First-principles data

| Formula | Space group | Case | Functional | Remark | Result | observed |
|---|---|---|---|---|---|---|
| Sr3VPO8 | R3m | at 5 GPa | GGA-PBEsol | - | volume per atom 12.6 Å3/atom | - |
| HfNbCSn | P-6m2, no. 187 | - | GGA-PBEsol | - | lowest optical-branch frequency at the BZ center (negative for an imaginary mode) 60.25 1/cm; ab-plane electron-phonon resistivity at 300 K 25.69 μΩ cm; phonon-induced electrical resistivity in the c direction at 300 K 79.03 μΩ cm; electron-phonon coupling parameter 0.747; mean free path of electrons at 300 K 4.502 nm | - |
| VMoS3Te | P3m1, no. 156 | - | HSE06+D3(BJ) | - | volume per atom 18.0 Å3/atom | - |
| YHBrI | P63mc, no. 186 | - | MACE-MPA-0+D3(BJ) (machine-learned potential) | without LO-TO splitting | highest-frequency Γ mode without LO–TO splitting 978 1/cm | - |
| D019 GaFe3 | P63/mmc, no. 194 | biaxial ε∥ = -1.6%, (10-10) plane | PET-OMat-S (machine-learned potential) | - | lowest optical-branch frequency at the BZ center (negative for an imaginary mode) 119.9 1/cm | - |
| Ag5Sr | F-43m, no. 216 | - | vdW-DF-cx | - | volume per atom 20.2 Å3/atom | Ag5Sr (P6/mmm): volume 21.29 Å³/atom (diffraction) |
| Mo10TiTa | P-1, no. 2 | - | r²SCAN | without LO-TO splitting | highest-frequency Γ mode without LO–TO splitting 287 1/cm | - |
| SnBa2O4 | Pbam, no. 55 | with the lattice vectors of Ba2PtO4 | r2SCAN-L | - | theoretical Eg (direct) 2.783 eV | - |
| HgAg2SiS4 | I-42m | - | HSE06 | - | theoretical VBM–CBM gap 1.55 eV | - |
| In4Al2As3Bi3 | P3m1, no. 156 | - | vdW-DF3-opt2 | - | theoretical VBM–CBM gap 0.00 eV | - |
| zinc-blende GaAs | - | - | PET-OMAD-S (machine-learned potential) | - | average lattice thermal conductivity at 300 K 31.77 W/mK; average κL at 300 K (isotopically pure) 32.32 W/mK | thermal conductivity 0.46 W/(cm K), or 46 W/(m K) (high resistivity) |
| YNbO4 | P2/c | at 7.5 GPa | r2SCAN+D3(BJ) | without LO-TO splitting | highest-frequency Γ mode without LO–TO splitting 827 1/cm | YNbO4 (M fergusonite (monoclinic), C2/c) at ambient pressure: highest zone-centre phonon 832 cm⁻¹ (Raman-active modes only, Raman spectroscopy) |
| Al2Ni3Mo | P4/mmm, no. 123 | - | GGA-PBEsol | - | C33 234.3 GPa; C44 149.9 GPa; isotropic Poisson ratio (VRH) 0.310; polycrystalline longitudinal sound velocity 6.493 km/s; polycrystalline transverse sound velocity 3.408 km/s; elastic Debye temperature θD 495.4 K | - |
| Cu3Ti2Ca | P4/mmm, no. 123 | - | SevenNet-0 (machine-learned potential) | - | lowest optical-branch frequency at the BZ center (negative for an imaginary mode) 67.13 1/cm | - |
| Sr2SbCl | R-3m, no. 166 | - | BEEF-vdW | - | B0 22 GPa | - |
| LaBa2SbO6 | R-3, no. 148 | - | GGA-PBEsol | - | volume per atom 15.9 Å3/atom | - |
| Mg2SnGe2O8 | C2/m | - | GGA-PBEsol | - | polycrystalline transverse sound velocity 3.089 km/s; elastic Debye temperature θD 464.9 K | - |
| BiYO3 | R-3 | - | HSE06+D3(BJ) | - | theoretical VBM–CBM gap 3.88 eV | BiYO3 (defective fluorite-type cubic, Fm-3m): smallest direct gap 3.6 eV (film, spectroscopic ellipsometry and optical transmission) |
| LuAsO4 | I41/a, no. 88 | - | HSE06 | - | E_f -2.45 eV per atom | - |
| Pd3Zn2Sr | P6/mmm, no. 191 | - | HSE06 | - | near-Fermi-level density of states (DOS, window half-width ≈ 0.4 eV) 0.292 states/eV per atom; modulus of rigidity (Hill average) 45.06 GPa; polycrystalline Young's modulus (Hill) 116.2 GPa; C11 143.5 GPa; C12 51.47 GPa; C13 66.02 GPa | - |
| V3Sb | Pm-3n, no. 223 | with the lattice vectors of V3Ge | HSE06 | - | theoretical VBM–CBM gap 0.00 eV | unstrained V3Sb (A15, Pm-3n): band gap 0 eV (a metal, no gap) |
| Ti2HfC2 | R-3m, no. 166 | - | r²SCAN | - | volume per atom 13.1 Å3/atom | - |
| BiZn3Ca3P2H3 | R3, no. 146 | - | DD-RSH-CAM | - | theoretical VBM–CBM gap 1.83 eV | - |
| FeSi-type AlPt | - | - | r2SCAN+SOC | - | near-Fermi-level density of states (DOS, window half-width ≈ 0.2 eV) 0.191 states/eV per atom | - |
| D022 InPd3 | - | - | LDA | - | volume per atom 15.3 Å3/atom | - |
| GaCuPdCa | R3m, no. 160 | - | LDA | - | near-Fermi-level density of states (DOS, window half-width ≈ 0.2 eV) 0.451 states/eV per atom; average band velocity magnitude at EF 7.449 10⁵ m/s | - |
| ilmenite-type ZnSnO3 | R-3 | - | G0W0+BSE | - | refractive index n at 589 nm with electron-hole interaction 2.119 | - |
| Ga2SSe2 | Cc, no. 9 | - | PET-OMAD-S+D3(BJ) (machine-learned potential) | - | E_f -0.61 eV per atom | - |
| Ge4SSe2Te | C2/m | - | PET-OMAD-S (machine-learned potential) | - | B0 62 GPa | - |
| Cu2ZnSiS2Se2 | Fmm2 | -3% biaxial strain in the (001) plane | DD-r2SCANH | - | theoretical VBM–CBM gap 2.30 eV | - |
| ordered Si0.1Ge0.9 | Cm, no. 8 | - | LDA | doubtful: it includes the strain energy of another functional's geometry | E_f 0.01 eV per atom | - |
| ordered PtSi0.75Ge0.25 | Pm, no. 6 | uniaxial strain ε = -2% along [001] | GGA-PBEsol | without LO-TO splitting | highest-frequency Γ mode without LO–TO splitting 401 1/cm | - |